At the revPBE level, the (010) surface of Pb5Se2Te3 (space group C2/m) (9.5 Å film) (remark: doubtful: it includes the strain energy of another functional's geometry) shows a surface energy σ of 0.19 J/m².

Measurements on bulk PbO (P4/nmm) find a smallest direct gap of 2.84 eV (300 K, optical absorption). At the DFT (LDA) level, a 2D sheet of alpha-lead monoxide (4 layers thick) shows a computed minimum vertical band gap of 1.902 eV.

At the DFT-PBE level, the (100) monoclinic InGaO3 surface (12.9 Å thick film) shows an electron affinity χ of 4.99 eV.

According to DFT-PBE, the (11-20) SnSi2 surface (space group P3m1) (6.2 Å film with H-terminated surfaces) has a z_max − z_min of the non-H nuclei in the slab of 4.310 Å and a shortest distance between non-H atoms of 2.357 Å.

At the DFT-PBE level, the (100) BiSi2NbO8 surface (space group I-4m2) (10.3 Å thick film) shows an E_vac − E_VBM of 6.59 eV.

According to DFT-PBEsol, the (110) niobium diantimonide surface (space group C2/m) (6.7 Å thick film) has a mean nearest-neighbor separation of 2.813 Å, a slab thickness d between the centres of the outermost atoms of 5.657 Å and a shortest interatomic contact of 2.806 Å.

According to optB88-vdW, Ge2BiSb3Te5Se3 (space group Cm) (remark: doubtful: it includes the strain energy of another functional's geometry) has an excess enthalpy over a mechanical mixture of Cm Ge2BiSb3Te8 and Cm Ge2BiSb3Se8 of 10.47 meV per atom.

At the DFT (r2SCAN) level, Ge incorporated on the P sublattice (Ge_P) in Ga4N3P (space group P3m1) (1-in-4 replacement) (remark: doubtful) shows a density of states within about 0.4 eV of the Fermi energy of 0.074 states/eV per atom.